Calculated properties

According to DFT-LDA, β-Nb$_2$C has a density of states within about 0.4 eV of the Fermi level of 0.503 states/eV per atom. At the optB86b-vdW level, orthorhombic ICl (Cmcm) (remark: doubtful: it relaxed to a cell whose proportions differ from the given one's by over 8%; without LO-TO splitting) shows a highest zone-center phonon frequency of 247 cm⁻¹. According to r2SCAN meta-GGA, tetragonal LaCoAl$_6$ (P4/mmm) has a density of states within about 0.2 eV of the Fermi level of 0.395 states/eV per atom. At the HSE06 hybrid DFT level, PdAuSn (I4mm) shows a volume of 18.1 Å³ per atom. At the r2SCAN meta-GGA level, Ta2Os (P-3m1) shows a density of states within about 0.2 eV of the Fermi level of 0.359 states/eV per atom. According to PET-OMat-S (machine-learned potential), cubic La$_2$NiZn (Fm$\bar{3}$m) has a lowest optical phonon at the zone centre (negative if imaginary) of 34.76 cm⁻¹. At the DFT-LDA level, tetragonal Cu$_2$CdGeS$_4$ (I$\bar{4}$2m) shows a mean electron effective mass of 0.10 electron masses. At the HSEsol level, perovskite KMgF$_3$ (Pm$\bar{3}$m) (under +1.12% shear between [001] and [110]) shows a calculated band gap of 9.55 eV. According to HSE06 hybrid DFT, RbInSe (Cmcm) (remark: without LO-TO splitting) has a highest zone-center phonon frequency of 183 cm⁻¹. At the DFT (PBEsol) level, LaCu4 (I4/mmm) shows a formation energy of -0.03 eV per atom. According to DFT (PBEsol), half-Heusler ScAuSn (F$\bar{4}$3m) (-2% uniaxial deformation along [001]) has a volume of 21.9 Å³ per atom. Measurements on unstrained ScAuSn (F-43m) find a volume of 22.04 Å³/atom (diffraction). At the DFT (PBEsol) level, LaAu2Al (R-3m) shows a calculated band gap of 0.00 eV. At the r2SCAN meta-GGA level, L12 TaRh$_3$ (under +6.75% shear between [110] and [001]) shows a calculated band gap of 0.00 eV. At the vdW-DF-cx level, tetragonal ordered Rb$_2$S$_{0.5}$Se$_{0.5}$ (P4/mmm) (-0.5% (001) biaxial strain) shows a volume of 39.9 Å³ per atom. According to DFT (PBEsol), BeZnTe2 (R3m) (+3% biaxial strain in the (0001) plane) has a calculated smallest direct gap of 1.720 eV. At the DFT (PBEsol) level, tetragonal MgHfZn (I4mm) shows a density of states within about 0.2 eV of the Fermi level of 0.601 states/eV per atom, a mean Fermi velocity of 4.538 10⁵ m/s, a shear modulus (Hill average) of 44.70 GPa, a Young's modulus (Hill average) of 112.5 GPa, an elastic constant C11 of 116.5 GPa and an elastic constant C12 of 64.32 GPa. According to r2SCAN meta-GGA, TaZrCrMo3 (R3m) has a formation energy of 0.01 eV per atom. According to r2SCAN+D3(BJ), ScI3 (R-3) has a lattice constant a of 7.191 Å, a lattice constant c of 20.51 Å, a density of 4.618 g/cm³, a mean distance to the nearest neighbour of 2.883 Å, a shortest distance from I to its first shell of neighbours of 2.883 Å and a longest distance from I to its first shell of neighbours of 2.883 Å. In the lab, it shows a = 7.135, c = 20.36 Å (BiI3 type) and a density of 4.65 g/cm³. According to r2SCAN meta-GGA, hexagonal Rh$_3$Sn (P6$_3$/mmc) has a lattice constant a of 5.593 Å, a lattice constant c of 4.464 Å, a density of 11.74 g/cm³, a mean distance to the nearest neighbour of 2.744 Å and a shortest distance from Rh to another atom of 2.733 Å. According to r2SCANh, monoclinic GaAl$_3$PAs$_3$ (Cm) has a calculated smallest direct gap of 2.530 eV. According to HSEsol, orthorhombic SnCSi$_6$ (Pmm2) has a density of states within about 0.4 eV of the Fermi level of 0.076 states/eV per atom, a shear modulus (Hill average) of 65.17 GPa, a Young's modulus (Hill average) of 160.8 GPa, a highest zone-centre vibration of the computed cell of 681.3 cm⁻¹, an energy of mixing from SnSi3 and CSi3 in the Pmmn structure of 144.9 meV/atom and a Poisson's ratio (Hill average) of 0.234. At the HSE06 hybrid DFT level, TiCrNiAl (F-43m) (+2.4% uniaxial strain along [001], other dimensions held) (remark: without LO-TO splitting) shows a highest zone-center phonon frequency of 308 cm⁻¹. At the rVV10 level, Hf2TiS6 (P-3m1) (-1% biaxial strain in the (0001) plane) shows an energy relative to the unstrained cell of 2.229 meV/atom and a mean in-plane stress, positive in tension of -1.671 GPa. According to DFT (PBEsol), orthorhombic Y$_2$Sc (Cmcm) has a density of states within about 0.4 eV of the Fermi level of 1.688 states/eV per atom, a Drude plasma energy (mean over directions) of 3.617 eV and a resistivity times mean free path, ρλ (mean over directions) of 10.87 10⁻¹⁶ Ω m².